Simulation summary

- Ga<sub>2</sub>N<sub>3</sub>Ti<sub>5</sub> (space group R-3m), O at an interstitial site: r2SCAN binding energy (BE) of one additional O atom 2.67 eV, partial atomic volume of a single added O atom 10.5 Å3, total magnetic moment of the cell with one extra O atom relative to the pristine cell 0.00 μB
- BrCu<sub>2</sub>Se(116) slab (space group I-42d): r2SCAN+rVV10 surface energy σ 0.47 J/m²
- MgZnSi2P4 (space group I-4): the study of doping limits (r2SCAN, against HSE06's band edges) n-type dopability limit below the conduction-band minimum (CBM) -0.15 eV, E<sub>F</sub> − E<sub>V</sub> at the p-type doping limit 0.51 eV, higher of the two doping limits, each measured into the gap from its band edge 0.51 eV
- Sr7Ag8Mg(AsO4)8 (space group Cm): HSE06 enthalpy of formation -1.68 eV per atom
- Al<sub>3</sub>Cu<sub>2</sub>Sr (space group Cmcm): r2SCAN average formation energy E<sub>f</sub> for a vacancy set 1.47 eV
- In<sub>5</sub>La<sub>3</sub>O<sub>12</sub> (space group Ia-3d), ion: O, by: vacancy, directions: 3: r2SCAN (on a learned potential's structures, which DFT didn't relax again where its forces were small, with any size correction from that potential's own relaxations) oxygen vacancy migration energy for three-dimensional diffusion 0.59 eV
- CuGa<sub>2</sub>Lu(021) slab (space group Cmcm): r2SCAN surface energy σ 1.25 J/m²
- Th<sub>4</sub>Y (space group Immm): r2SCAN volume 32.3 Å3/atom
- ZnSc2O4 (space group Fd-3m): r2SCAN+rVV10 density 4.41 g/cm3, energy above the lowest-energy combination of other phases 40 meV per atom, E<sub>coh</sub> per atom 6.29 eV per atom
- Zr4Co (space group I4/mmm): r2SCAN largest local moment 1.54 μB, saturation magnetization 0.00 T, abs(P(E<sub>F</sub>)) 0.00 %, magnetic energy difference ΔE = E<sub>other</sub> − E<sub>FM</sub> (lowest-energy other order) -12 meV per magnetic atom
- B2 AuTm: r2SCAN average formation energy E<sub>f</sub> for a vacancy set 1.19 eV
- AuIn<sub>31</sub>Sb<sub>32</sub> (space group P-43m): r2SCAN+rVV10 rigidity modulus 16 GPa, elastic modulus (E) 44 GPa
- Li7Mg5 (space group C2/m): r2SCAN+rVV10 net magnetization 0.00 μB/atom
- GdP5 (space group P21/m): r2SCAN volume 20.7 Å3/atom; vs measured: volume = 20.33 Å³/atom (diffraction)
- Sr5YO6 (space group C2/m), (001) surface: r2SCAN (remark: on (001), nearest to O and Sr) r2SCAN activation energy for H<sub>2</sub> dissociation from the gas phase 0.19 eV, transition-state (TS) energy for H<sub>2</sub> splitting at the r2SCAN level 0.19 eV
- Ca23Ge4SbO32 (space group Amm2): HSE06 density 3.66 g/cm3, energy above the lowest-energy combination of other phases 121 meV per atom